Simulation summary

hybrid DFT (HSE06) run on trigonal EuCd2P2 in P-3m1, trigonal finished: calculated E_gap = 0.94 eV; vs measured: band gap = 1.23 eV (4 K, infrared transmission edge)
PBE+D3 run on dysprosium gallium garnet (Dy3Ga5O12) finished: atomic volume = 11.7 Å^3/atom; vs measured: volume = 11.65 Å³/atom (300 K, diffraction)
AM05 run on tetragonal CsO2 finished: unit-cell parameter a = 4.413 Å, lattice constant c = 7.285 Å; vs measured: a = 6.293 Å (tetragonal)
HSE06+D3 run on perovskite KMgF3 in Pm-3m (remark: the highest polar mode's) finished: transverse optical phonon frequency at the Γ point = 483 cm^-1